First-principles data

## rhombohedral Si5WZr4 (R-3m, rhombohedral), at 6 gigapascals
PBE results
density of states within about 0.2 eV of the Fermi level: 0.365 states/eV per atom

## rhombohedral HfSe8TaZr2 (R3m, rhombohedral), at 4 gigapascals
r²SCAN+rVV10 results
calculated band gap: 0.0 eV

## hcp Pt (P63/mmc), +3% biaxial strain in the (0001) plane
PBEsol results
strain normal to the (0001) plane: -3.554 %

## orthorhombic In2N5Sc2Y (Imm2, orthorhombic), +2% isotropic strain within the (001) plane
optB88-vdW results
mean electron effective mass: 0.29 electron masses

## monoclinic AlGaO3 (C2/m, monoclinic), +1.5% isotropic strain within the (001) plane
SevenNet-l3i5 (machine-learned potential) results
energy relative to the unstrained cell: 5.083 meV/atom
mean in-plane stress, positive in tension: 5.138 GPa

## trigonal ordered Zn0.5Hg0.5S0.5Se0.5 (P3m1, trigonal), at 1.5 gigapascals
GLLB-SC results
mean electron effective mass: 0.08 electron masses

## monoclinic PdSSe (P21/c, monoclinic), -0.5% isotropic strain within the (001) plane
rev-vdW-DF2 results
energy relative to the unstrained cell: 0.465 meV/atom
mean in-plane stress, positive in tension: -0.615 GPa

## monoclinic ordered YTa0.5Nb0.5O4 (C2, monoclinic), -1.5% [001] uniaxial strain
r2SCAN results
hole mass (harmonic mean over directions): 1.930 m_e

## monoclinic CGeSiSn (Cm, monoclinic)
LDA results
density of states within about 0.2 eV of the Fermi level: 0.042 states/eV per atom

## hexagonal NNb (P63mc, hexagonal)
revPBE results
remark: doubtful: it includes the strain energy of another functional's geometry
formation energy: -0.7 eV per atom
measured: NNb (phase not stated): formation enthalpy -246.7 kJ/mol (298 K)

## rhombohedral AsGePPb (R3m, rhombohedral), at 2 gigapascals
PBE0 results
calculated band gap: 1.2 eV

## tetragonal Co2Se2Tl (I4/mmm, tetragonal)
PBE results
density of states within about 0.2 eV of the Fermi level: 0.711 states/eV per atom
spin polarisation near the Fermi level: 25.41 %
largest spin moment on one atom: 0.792 μB
measured: ordered moment 0.46 μB (for Co, incommensurate helical structure, moments in ab-plane, neutron diffraction)

## Sn (Pm-3m)
r2SCAN results
density of states within about 0.2 eV of the Fermi level: 0.537 states/eV per atom
mean Fermi velocity: 13.52 10⁵ m/s

## trigonal LaO3Sc (P3m1, trigonal), at the lattice parameters of LaLuO3
HSEsol results
calculated band gap: 4.2 eV
measured: unstrained LaO3Sc (Pnma): band gap 6.0 eV (onset of optical conductivity)

## CdHg2Zn2S5 (Imm2), -1.5% biaxial strain in the (010) plane
PBE results
calculated band gap: 0.5 eV

## tetragonal ordered In0.25Ga0.25Al0.5N (P-42m, tetragonal)
r²SCAN+D3(BJ) results
calculated smallest direct gap: 2.437 eV

## cubic Hf3O8Si (P-43m, cubic), at the lattice parameters of Hf3TiO8
revPBE results
calculated smallest direct gap: 4.072 eV

## monoclinic ordered AlP0.75As0.25 (Cm, monoclinic)
RPBE results
remark: doubtful
mean electron effective mass: 0.34 electron masses

## monoclinic AlO3Sc (C2/m, monoclinic)
RPBE results
remark: doubtful
mean electron effective mass: 1.47 electron masses

## tetragonal As2Nb (I4/mmm, tetragonal)
LDA results
volume: 16 Å³ per atom
measured: As2Nb (C2/m): volume 18.01 Å³/atom (295 K, diffraction)

## hexagonal ErGa2 (P6/mmm, hexagonal), -1% isotropic strain within the (10-10) plane
SCAN results
density of states within about 0.2 eV of the Fermi level: 0.756 states/eV per atom
mean Fermi velocity: 3.670 10⁵ m/s
spin polarisation near the Fermi level: -54.39 %
largest spin moment on one atom: 2.993 μB

## SiO2 (P6322)
PBE0@PBE results
calculated band gap: 8.0 eV
measured: SiO2 (quartz, P3121): band gap 9.0 eV (approximate)

## orthorhombic ordered NaTa0.5Nb0.5O3 (Pmm2, orthorhombic), at 12 gigapascals
r2SCAN results
longest distance from O to its first shell of neighbours: 2.022 Å
change in volume: -5.631 %

## cubic Ca3NSb (Pm-3m, cubic), -2% [110] uniaxial strain
PBE results
energy relative to the unstrained cell: 3.523 meV/atom
uniaxial stress, positive in tension: -2.461 GPa

## SnSiO4 (Cmmm), +0.75% biaxial strain in the (001) plane
PBE results
remark: without LO-TO splitting
highest zone-center phonon frequency: 787 cm⁻¹

## orthorhombic ordered Zr1.5Ti1.5InC (Pmmm, orthorhombic)
LDA results
density of states within about 0.2 eV of the Fermi level: 0.714 states/eV per atom
energy relative to the P-4m2 order: -31.82 meV/atom

## monoclinic GaGe11 (Cm, monoclinic)
PET-MAD-S 1.6 (machine-learned potential) results
remark: doubtful: it relaxed to a cell whose proportions differ from the given one's by over 8%; without LO-TO splitting
highest zone-center phonon frequency: 214 cm⁻¹

## tetragonal ordered Sc0.5Al0.5N (P4/mmm, tetragonal)
rSCAN results
shear modulus (Hill average): 185.0 GPa
Young's modulus (Hill average): 439.1 GPa
elastic constant C11: 506.3 GPa
elastic constant C12: 55.14 GPa
elastic constant C13: 141.0 GPa

## ferroelectric LiTaO3 (R3c), +1% biaxial strain in the (0001) plane
PBE results
remark: doubtful
mean electron effective mass: 1.00 electron masses

## trigonal Mo2Nb (P-3m1, trigonal)
PBEsol results
density: 9.878 g/cm³
mean distance to the nearest neighbour: 2.739 Å
lattice constant a: 4.475 Å
lattice constant c: 2.761 Å
mean distance from the Nb site to its 8 nearest neighbours: 2.750 Å

## monoclinic ordered BaHg0.5Zn0.5O2 (P2, monoclinic), +3% isotropic strain within the (100) plane
PBE results
longest distance from Ba to its first shell of neighbours: 2.820 Å
strain normal to the (100) plane: -2.970 %

## Ga3Al3As2PSb3 (P31m), P31m order with 33% unlike pairs
PET-OMat-S+D3(BJ) (machine-learned potential) results
volume: 25 Å³ per atom